Calculated properties

When Cr$_2$CuO$_4$ in Fd$\bar{3}$m, #227 ((111)-plane biaxial strain: +1.5%) is calculated with PET-OMat-S (machine-learned potential), the volume is 11.0 Å³ per atom. As measured, unstrained Cr2CuO4 (I41/amd) has a volume of 10.10 Å³/atom (293 K, diffraction).